DFT results

## CdSnO3 (R32)
HSE06@PBE results
calculated lowest direct bandgap: 1.939 eV
expt.: CdSnO3 (Pnma): optical gap 3.0 eV (at an unstated temperature)

## GeSi5C6 (Cm)
WC results
calculated lowest direct bandgap: 1.541 eV